Calculated properties

## NbPt3 (space group Pm-3m)
PBEsol+D3(BJ) results
volume: 15 Å³ per atom
expt.: NbPt3 (P21/m): volume 15.35 Å³/atom (diffraction)

## magnesium hafnate (MgHfO3) (space group P4mm)
r2SCAN results
mean electron mass: 0.42 electron masses

## TiZnIn2 (space group P4/mmm)
r2SCAN results
lowest optical phonon at the zone centre (negative if imaginary): 98.57 cm⁻¹

## Pt2Al3 (space group P-3m1), +2.4% axial strain in the [0001] direction
MEAM (force field) results
energy relative to the unstrained cell: 6.486 meV/atom
uniaxial stress, positive in tension: 5.122 GPa